DFT results

Crystal	Symmetry	Case	measured	Functional	Remark	Result
Co1 O6 Sr2 W1(100) surface	I4/m	11.0 Å thick	-	HISS	not the ground state; doubtful: this k-mesh is coarse for a metal	valence band maximum below the vacuum level 6.35 eV
Ba2LaRuO6	P-1	-	-	HISS	not the ground state	calculated max. energy gap near EF 3.192 eV; calculated energy of the lowest unoccupied state relative to the highest occupied state 3.192 eV
Al2 Pt8 Rh1(001) surface	C2/m	5.9 Å thick	-	WC	-	workfunction 4.84 eV
stishovite (SiO2)	P42/mnm	(101) surface, 9.0 Å film	bulk SiO2 (P42/mnm): optical gap 8.75 eV (single crystal, 290 K, optical absorption threshold)	HSE	-	calculated band gap Eg 6.10 eV
Al6 As1 N1 Sb4	C2	selenium incorporated on the antimony sublattice (site 1 of 4), sublattice concentration 1/16	-	GGA-PBEsol	-	mean density of states in a window of roughly ±0.4 eV centred on EF 0.123 states/eV per atom
Nb2 Pt3 S8 Se2	P-3m1	bismuth incorporated on the selenium sublattice, sublattice concentration 1/6	-	r2SCAN+D3(BJ)	-	a-axis length 3.503 Å; c 28.13 Å; average bond length at the dopant site (3 nearest neighbors) 2.736 Å; change in cell volume per atom 0.640 %
Ir2 Pd1 Ti3	P4/mmm	neutral iridium vacancy, simulation box of 24 atoms	-	SOGGA11	-	mean density of states in a window of roughly ±0.4 eV centred on EF 1.057 states/eV per atom
Y3NiGa3Sn2	P-62m	(10-10) surface, 18.7 Å film	-	HSE	-	workfunction 3.45 eV
La2 Ni1(110) surface	C2/m	14.0 Å thick	-	BLYP	-	mean density of states in a window of roughly ±0.2 eV centred on EF 1.284 states/eV per atom
Al1 Ir1 Th1	P31m	ruthenium incorporated on the iridium sublattice (next to 3 Al and 6 Th), sublattice concentration 1/9	-	DFT-LDA	-	mean density of states in a window of roughly ±0.4 eV centred on EF 0.647 states/eV per atom
Ga1 Sb3 Sr3	P21/c	cadmium incorporated on the gallium sublattice (site 1 of 2), sublattice concentration 1/8	-	HSE	-	calculated max. energy gap near EF 0.765 eV; calculated energy of the lowest unoccupied state relative to the highest occupied state 0.000 eV
Pd1 Sb2 Zr1	P4/nmm	-	-	GGA-PBEsol	-	elastic constant C33 146.0 GPa; elastic constant C44 51.22 GPa; polycrystalline Poisson's ratio ν (Hill average) 0.331; longitudinal sound velocity vl (polycrystalline) 4.349 km/s; transverse elastic wave velocity in the polycrystal 2.186 km/s; elastic Debye temperature θD 266.3 K